DFT results

[PBE+D3(BJ)] AgH4GaO4 in P2/m: mean atomic volume = 9 Å3/atom
[DFT (PBEsol)] lead aluminum titanium oxide PbAl2TiO6 in I-42m, at 20 GPa: mean atomic volume = 9 Å3/atom
[PET-MAD-S 1.6 (machine-learned potential)] ZrN (zirconium nitride) in P63/mmc: mean atomic volume = 13 Å3/atom; vs expt.: ZrN (Fm-3m): volume 11.99 Å³/atom (diffraction)
[PET-OMat-S (machine-learned potential)] ordered Hf0.5Zr0.5O2 in P-4m2, +1% isotropic strain within the (001) plane: mean atomic volume = 12 Å3/atom